Calculated properties

With r2SCAN, we obtain for FeVO$_4$-II an atomic volume of 11.8 A^3/atom. In the lab, it shows a volume of 11.86 Å³/atom (diffraction).